Computed values

With DFT (PBEsol), we obtain for fcc aluminum a volume of 16.2 Å3/atom. Experimentally, it has a volume of 16.60 Å³/atom (diffraction).